Computed values

According to PBEsol+SOC, zinc-blende BiGa (-3% (110) biaxial strain) has a DOS within ~0.2 eV of EF of 0.132 states/eV per atom.
At the DFT (PBEsol) level, CoSe (space group Fm-3m) (at 3 GPa) shows a DOS within ~0.2 eV of EF of 1.196 states/eV per atom, an average electron speed at the Fermi level of 4.167 10⁵ m/s and an enthalpy relative to the P63/mmc phase of 268.3 meV per atom.
At the DFT (PBE) level, cubic ScN shows a DOS within ~0.2 eV of EF of 0.020 states/eV per atom, a G_Hill of 158.9 GPa, a Young's modulus (Voigt–Reuss–Hill average) of 377.9 GPa, a C11 of 398.1 GPa, a C12 of 104.8 GPa and a C44 of 167.7 GPa.
At the DFT (r2SCAN) level, LaVO2S (space group P4/mmm) (at 8 GPa) shows a DOS within ~0.2 eV of EF of 0.412 states/eV per atom and a spin polarisation near the Fermi level of 74.75 %.
According to revPBE, ordered In0.25Ga0.75As0.5Sb0.5 (space group Pm, #6) (shear strain of +3.38% between the [001] and [010] directions) (remark: doubtful) has a DOS within ~0.2 eV of EF of 0.060 states/eV per atom.
At the DFT (r2SCAN) level, Sr2GaMnO5F (space group Pmmm) (remark: not the ground state; doubtful) shows a DOS within ~0.2 eV of EF of 0.050 states/eV per atom and a spin polarisation near the Fermi level of -18.37 %.
According to LAK, Ir2ThSi2 (space group P4/nmm, #129) (biaxially strained by +3% in the (001) plane, cell otherwise fixed) has a DOS within ~0.2 eV of EF of 0.422 states/eV per atom.
According to DFT (PBEsol), half-Heusler SnAuHo (+1% (001) biaxial strain) has a DOS within ~0.2 eV of EF of 1.954 states/eV per atom, an average electron speed at the Fermi level of 0.974 10⁵ m/s, a spin polarisation near the Fermi level of -85.73 %, a largest atomic spin magnetic moment of 3.573 μB, an E(ε) − E(0) of 0.487 meV per atom and a half-trace of the in-plane stress tensor (compression negative) of 1.219 GPa.
At the revTPSS level, Fe2BiTiO6 (space group R3, #146) (+4.5% (0001) biaxial strain) shows a DOS within ~0.2 eV of EF of 0.524 states/eV per atom, a spin polarisation near the Fermi level of -2.98 % and a largest atomic spin magnetic moment of 3.685 μB.
According to DFT (PBEsol), Cr3Ge (space group Pm-3m, #221) has a DOS within ~0.2 eV of EF of 1.425 states/eV per atom and an average electron speed at the Fermi level of 2.326 10⁵ m/s.
At the revPBE level, CuZrSi2 (space group P4/nmm, #129) (-2% (001) biaxial strain) shows a DOS within ~0.2 eV of EF of 0.385 states/eV per atom.
At the DFT (PBEsol) level, ordered Hf0.25Ti0.75N (space group Pm-3m, #221) shows a DOS within ~0.2 eV of EF of 0.421 states/eV per atom, a G_Hill of 191.1 GPa, a Young's modulus (Voigt–Reuss–Hill average) of 471.0 GPa, a C11 of 652.3 GPa, a C12 of 113.9 GPa and a C44 of 151.5 GPa.
At the DFT (LDA) level, Ti2PN (space group P4/mmm, #123) (at 6 GPa) shows a DOS within ~0.2 eV of EF of 0.550 states/eV per atom and an average electron speed at the Fermi level of 5.299 10⁵ m/s.
According to DFT (PBEsol), Nb (space group Fm-3m, #225) has a DOS within ~0.2 eV of EF of 1.505 states/eV per atom and an average electron speed at the Fermi level of 4.989 10⁵ m/s.
At the DFT (PBEsol) level, Zn4Ni3Cu (space group I4/mmm, #139) shows a DOS within ~0.2 eV of EF of 0.366 states/eV per atom.
At the WC level, IrCoSi2 (space group Pmn21) shows a DOS within ~0.2 eV of EF of 0.396 states/eV per atom.
At the RPBE level, AlMo6Ti (space group Pm-3, #200) (-1.5% uniaxial deformation along [111]) shows a DOS within ~0.2 eV of EF of 0.737 states/eV per atom, an E(ε) − E(0) of 2.143 meV per atom and a uniaxial normal stress (compression negative) of -2.895 GPa.
At the DFT (r2SCAN) level, ZrTaCN (space group P4/mmm) shows a DOS within ~0.2 eV of EF of 0.320 states/eV per atom, an average electron speed at the Fermi level of 9.018 10⁵ m/s, a G_Hill of 189.2 GPa, a Young's modulus (Voigt–Reuss–Hill average) of 467.8 GPa, a C11 of 558.1 GPa and a C12 of 242.4 GPa.
According to DFT (PBE), Co2Hf (space group Fd-3m, #227) (at 6 GPa) has a DOS within ~0.2 eV of EF of 1.371 states/eV per atom.
According to DFT (LDA), NiPd (space group P-6m2, #187) (+0.75% (10-10) biaxial strain) has a DOS within ~0.2 eV of EF of 1.986 states/eV per atom, an average electron speed at the Fermi level of 2.153 10⁵ m/s, a spin polarisation near the Fermi level of -78.98 % and a largest atomic spin magnetic moment of 0.792 μB.
At the rev-vdW-DF2 level, VWSeTe3 (space group P3m1, #156) (lattice parameters set to WMoSeTe3 values) (remark: doubtful) shows a DOS within ~0.2 eV of EF of 0.331 states/eV per atom and a spin polarisation near the Fermi level of -38.43 %.
According to MS2, LaCe2O3 (space group P-3m1, #164) (remark: doubtful) has a DOS within ~0.2 eV of EF of 0.828 states/eV per atom.
Measurements on TiB2 (P6/mmm) find a shear modulus of 241 GPa (ceramic, ultrasonic velocity), a Young's modulus of 529 GPa (ceramic), a C11 of 690 GPa (hexagonal, single crystal, 298 K), a C12 of 48.98 GPa (single crystal, 300 K) and a C13 of 93 GPa (single crystal, dynamic resonance). According to rev-vdW-DF2, AlB2-type TiB2 (space group P6/mmm, #191) has a DOS within ~0.2 eV of EF of 0.142 states/eV per atom, a G_Hill of 259.3 GPa, a Young's modulus (Voigt–Reuss–Hill average) of 581.1 GPa, a C11 of 652.9 GPa, a C12 of 66.83 GPa and a C13 of 105.6 GPa.
As measured, PtFe (chemically ordered) has an ordered moment of 2.8 μB (for Fe, neutron diffraction). According to DFT (PBEsol), PtFe (space group Imm2, #44) has a DOS within ~0.2 eV of EF of 0.802 states/eV per atom, a spin polarisation near the Fermi level of -35.53 % and a largest atomic spin magnetic moment of 2.973 μB.
According to PBE+D3(BJ), AuCuO4 (space group Amm2) (at 2 GPa) has a DOS within ~0.2 eV of EF of 0.614 states/eV per atom.
At the DFT (PBEsol) level, perovskite TiEuO3 (space group Pm-3m, #221) (at 3 GPa) (remark: doubtful) shows a DOS within ~0.2 eV of EF of 0.731 states/eV per atom and a spin polarisation near the Fermi level of 74.00 %.
At the WC level, VSnS4 (space group P-6m2, #187) shows a DOS within ~0.2 eV of EF of 0.503 states/eV per atom, a spin polarisation near the Fermi level of -48.56 % and a largest atomic spin magnetic moment of 0.542 μB.
According to WC, CuTi (space group P4/nmm, #129) (-3% (001) biaxial strain) has a DOS within ~0.2 eV of EF of 0.558 states/eV per atom and an average electron speed at the Fermi level of 4.294 10⁵ m/s.
At the AM05 level, AlSc2P3 (space group P-6m2, #187) (at 5 GPa) shows a DOS within ~0.2 eV of EF of 0.193 states/eV per atom.
According to SCAN, ScMoGa2 (space group Pmm2) has a DOS within ~0.2 eV of EF of 0.596 states/eV per atom and an average electron speed at the Fermi level of 3.391 10⁵ m/s.
At the DFT (r2SCAN) level, MoPF (space group P-6m2, #187) shows a DOS within ~0.2 eV of EF of 0.783 states/eV per atom, a spin polarisation near the Fermi level of 35.37 % and a largest atomic spin magnetic moment of 0.296 μB.
According to WC, MoRe6Co (space group P-6m2) (+3% biaxial strain in the (11-20) plane) (remark: doubtful: the average over energy may be far from the value at the Fermi level itself, and can even change the other way) has a DOS within ~0.2 eV of EF of 0.928 states/eV per atom.